According to r²SCAN, HfN [P63/mmc] (+0.8% uniaxial strain along [0001]) has a lowest zone-centre optic mode frequency (negative when imaginary) of 138.9 cm^-1.
At the HSE06 level, a sheet of SnSb2Se2Te2 shows a calculated bandgap energy of 0.5 eV.
According to PBEsol, TiSiO4 [P2] (remark: doubtful) has a directional harmonic mean hole mass ⟨1/mh*⟩⁻¹ of 2.054 m0.
According to Stillinger-Weber (force field), Hg4Zn2Se3Te3 [Pm] has a bulk elastic modulus of 51 GPa.
At the PBEsol level, orthorhombic LiFe2ZnAs2 [Pmma] shows a mean atomic volume of 14 Å³/atom.
At the optB86b-vdW level, hexagonal SnReTe4 [P-6m2] (at 3 GPa) (remark: doubtful) shows a density of states at the Fermi energy of 0.754 states/eV per atom.
At the PBE level, monoclinic Zr5CN4 [C2/m] (+3% biaxial strain in the (001) plane) shows a mean atomic volume of 13 Å³/atom.
According to PET-OMat-S (machine-learned potential), TaNb2AsP2 [Cm] (remark: without LO-TO splitting) has a highest Γ-point phonon frequency of 395 cm^-1.
According to GFN1-xTB (tight binding), Ti4MoN5 [R-3m] (+3% uniaxial strain along [0001]) has a strain energy per atom of 3.507 meV per atom and a longitudinal stress in uniaxial tension (+) or compression (−) of 3.351 GPa.
At the PBE level, tetragonal NiGa4 [I4/mmm] shows a mean atomic volume of 17 Å³/atom.
At the GFN1-xTB (tight binding) level, rhombohedral ordered Ge0.2Si0.8C [R3m] shows an electron band mass of 0.55 m0.
At the r2SCAN+D3(BJ) level, trigonal SnSSe [P3m1] (P3m1 order with 40% unlike pairs) shows a density ρ of 5.169 g/cm³, a mean nearest-neighbor separation of 2.627 Å, a lattice parameter a of 3.743 Å and a c lattice constant of 30.41 Å.
According to PBEsol, ε-titanium hydride (-1.6% biaxial strain in the (001) plane) (remark: without LO-TO splitting) has a highest Γ-point phonon frequency of 1347 cm^-1.
According to PBE, monoclinic Ni2Cu5 [C2/m] (-1% biaxial strain in the (001) plane) has a density of states within about 0.2 eV of the Fermi energy of 0.589 states/eV per atom, a strain energy per atom of 1.765 meV per atom and a ⟨σ∥⟩ (tension positive) of -2.307 GPa.
According to GFN1-xTB (tight binding), Ge5C3 [Amm2] has a mean atomic volume of 16 Å³/atom.
According to PBE, rhombohedral AgNiAsI [R3m] has a density ρ of 6.830 g/cm³, a mean nearest-neighbor separation of 2.596 Å, a lattice parameter a of 3.799 Å, a c lattice constant of 21.49 Å and an average I-site bond length (4 nearest neighbors) of 2.734 Å.
At the PBE level, orthorhombic KBiTi2O6 [Amm2] shows a formation enthalpy of -2.4 eV/atom.
When unstrained BN (F-43m) is measured, the volume is 5.91 Å³/atom (diffraction). According to CHGNet 0.3.0 (machine-learned potential), cubic boron nitride [F-43m] (-2% biaxial strain in the (001) plane) has a mean atomic volume of 6 Å³/atom.
At the HSE06 level, trigonal BaGaSnH [P3m1] (on the lattice of SrGaSnH) shows a calculated lowest direct band-gap energy E_dir of 1.145 eV.
According to HSE06, Mo2WO9 [P-3m1] (at 2.5 GPa) has a calculated bandgap energy of 1.1 eV.
At the LDA level, tetragonal MgSnO2 [P4mm] shows a calculated bandgap energy of 1.4 eV.
According to PBEsol, cubic scandium aluminate [Pm-3m] has a directional harmonic mean hole mass ⟨1/mh*⟩⁻¹ of 0.632 m0 and a relative total energy (I4/mcm phase taken as zero) of 234.0 meV per atom.
At the PET-OMat-S (machine-learned potential) level, orthorhombic ordered Hf0.5Ti0.5Se2 [Cmmm] (remark: without LO-TO splitting) shows a highest Γ-point phonon frequency of 286 cm^-1.
According to SevenNet-l3i5 (machine-learned potential), monoclinic Ni3Sb2PCl [C2] (-1% uniaxial strain along [001]) has a mean atomic volume of 18 Å³/atom.